Calculated properties

tetragonal Zr3HfO8 (space group P-42m, no. 111), +2% biaxial strain in the (001) plane, other dimensions held
functional: PBEsol
remark: doubtful: the result may have an error that comes from the set-up or the analysis
longest center-to-vertex distance in the Zr coordination polyhedron: 2.378 Å

monoclinic CoFeB2 (space group P21/m, no. 11), +4.5% uniaxial strain along [001]
functional: revPBE
net spin moment: 0.29 Bohr magnetons per atom

orthorhombic SnTi2SrBa2O9 (space group Cmmm, no. 65)
functional: PBE
formation enthalpy: -2.77 eV atom⁻¹

Na2GeO3 (space group Cmc21), +1.5% biaxial strain in the (001) plane
functional: WC
orientationally averaged effective hole mass (harmonic average): 3.211 m_e

hexagonal Cu2La (space group P6/mmm, no. 191)
functional: PBEsol
V/N: 19.8 Å³ per atom
experimental value: volume = 20.76 Å³/atom (diffraction)

HfZrSi2O8 (space group Immm)
functional: HSE03
calculated electronic band gap: 2.99 eV

orthorhombic TiS2 (titanium disulfide) (space group Pca21, no. 29), on the lattice of HfS2
functional: HSE06
calculated electronic band gap: 1.20 eV
experimental value: unstrained TiS2 (CdI2 type, P-3m1): band gap = 0.3 eV (single crystal)

tetragonal Sc3InN4 (space group P4/mmm, no. 123), on the lattice of YSc3N4
functional: PBEsol
calculated electronic band gap: 0.34 eV